DFT results

According to HSE, the (010) surface of orthorhombic InAlS2 (No. 46) (18.0 Å thick film) has a conduction band minimum below the vacuum level of 3.37 eV.

At the DFT-LDA level, a sheet of InGaS2 (Cm) (3 layers) (remark: doubtful) shows a conduction band minimum below the vacuum level of 4.01 eV.

At the WC level, a Te substitutional on Se (site 1 of 2) in a sheet of ZrSe2I2 (site fraction 1/12) (remark: doubtful) shows a conduction band minimum below the vacuum level of 4.51 eV.

As measured, Cu2O (cuprite, Pn-3m) has an electron affinity of 3.2 eV. According to HSE, the (100) surface of orthorhombic Cu2O (No. 63) (7.4 Å thick film) has a conduction band minimum below the vacuum level of 3.65 eV.